Computed values

formula; symmetry; case; functional; remark; result; observed
Al3HgLiSi3O12; P63; -; hybrid DFT (HSE06); -; theoretical E_g^dir 4.26 eV; -
Ga3AlO6; Pna21; -; r2SCAN+rVV10; -; splitting between the top two valence bands at the VBM 0.11 eV; -
Zr3TiO; Pm-3m; -; DFT (r2SCAN); -; B_0 138 GPa; -
W8Ir2PtC7; P-6m2; -; DFT (r2SCAN); with spin-orbit coupling; formation energy ΔE_cp relative to the most competing phases 71 meV atom⁻¹; -
Zn2NiB2F14; R-3; -; hybrid DFT (HSE06); -; theoretical E_g^dir 3.30 eV; -
SnPbLa4NF; Pmn21; -; DFT (r2SCAN); -; "mass per unit volume 6.51 g cm⁻³; cohesive energy E_c 5.01 eV/atom; DOS at the Fermi level 0.185 per eV per atom"; -
Ca3GeSe3S; R3m; -; r2SCAN+rVV10; -; heat of formation -1.82 eV/atom; -
LaTi26Tc27; Pm-3m; -; DFT (r2SCAN); -; average volume per atom 14.9 Å³/atom; -
AcGe3; R-3m; (02-21) facet; DFT (r2SCAN); perhaps lowered by a distortion; γ_surf 0.57 J/m2; -
HgSc2B3; R-3m; -; DFT (r2SCAN); with spin-orbit coupling; formation energy ΔE_cp relative to the most competing phases 41 meV atom⁻¹; -
SnAgF5; C2/c; -; DFT (r2SCAN); -; magnetic moment per atom 0.00 μB/atom; -
N2OC2F33P5; R3m; -; r2SCAN+rVV10; -; average volume per atom 13.5 Å³/atom; -
NiN2O6; P-1; (010) facet; r2SCAN+U+rVV10; -; γ_surf 0.32 J/m2; -
Al25Ti3; R-3m; -; DFT (r2SCAN); -; magnetic moment per atom 0.00 μB/atom; -
cubic antiperovskite Ca3SiO; -; -; DFT (r2SCAN); -; theoretical E_g^dir 0.18 eV; Ca3SiO (Pnma): band gap = 0.87 eV (powder, diffuse reflectance)
Sr8Ru15Sb16; P-4m2; (001) surface, slab: large; RPBE; -; "H adsorption energy (RPBE) 0.06 eV; ΔE_ads(CH3) at the RPBE level 1.28 eV; RPBE adsorption energy difference ΔE_H − ΔE_CH3 -1.22 eV"; -